Computed values

compound & symmetry & case & lab value & method & theoretical band gap [eV] \\
\hline
CsSnTeS2 & P1 & - & - & HSE06 & 2.1 \\
Ga₂Li₂Se₃Te & No. 5 & - & - & HSE06 & 2.9 \\
ilmenite-type ZnGeO3 & R-3 & - & - & BLYP & 2.6 \\
CaNi2As2 & I4/mmm & on the lattice of CaRu2As2 & unstrained CaNi2As2 (I4/mmm): band gap 0 eV (a metal, no gap) & SCAN & 0.0 \\
BiNaSSe & No. 160 & - & - & HSE06 & 1.9 \\
ordered Mg₀.₇₅Zn₀.₂₅O & No. 156 & (0001) plane strained biaxially by +1.5% & - & HSE06 & 3.8 \\
Y₂GeO₅ & No. 36 & keeping the Bi₂GeO₅ lattice & - & LC-ωPBE & 9.7 \\
PtCoSe₄ & No. 10 & uniaxial [010] strain of +3%, laterally clamped & - & LDA & 0.0 \\
RhPtB₂ & No. 119 & - & - & HSE06 & 0.0 \\
In₂Cd₃MgCa₆ & No. 107 & - & - & LDA & 0.0 \\
CoGe₂ & No. 225 & - & CoGe2 (phase not stated): band gap 0 eV (metallic, no gap) & mBEEF & 0.0 \\
MgZnO2 & P3m1 & 1 + 1 superlattice & Mg0.5Zn0.5O (alloy): band gap 4.5 eV (film, metastable solid solution) & HSE06 & 3.5 \\
Ca3Tl3SeS2Cl3 & Cm & - & - & r2SCAN & 2.9 \\
Ga₂NP & No. 160 & under uniaxial strain of +1% in the [11̄00] direction & - & PBEsol & 0.0 \\
Nb₂HfC₂ & No. 71 & - & - & HISS+SOC & 0.0 \\
ordered AlP₀.₄As₀.₆ & No. 44 & keeping the Ga₅P₂As₃ lattice & - & AM05 & 1.3 \\
AlInZrY & No. 99 & - & - & HSE06 & 0.0 \\
MgCsAs & No. 129 & - & - & SCAN & 1.6 \\
AlInBP₃ & No. 8 & - & - & HSE06 & 1.3 \\
AlGeSi₆ & No. 146 & keeping the SnGeSi₆ lattice & - & HSEsol+SOC & 0.0 \\
ScGaN2 & R-3m & +1% uniaxial strain along [0001] & - & HSE06 & 2.6 \\
P₂Se₅ & No. 43 & keeping the As₂Se₅ lattice & - & r2SCAN50 & 5.4 \\
TiLi₂I₆ & No. 148 & - & - & LDA & 0.8 \\
BaIr & R-3m & at 4 GPa & - & HSE06 & 0.0 \\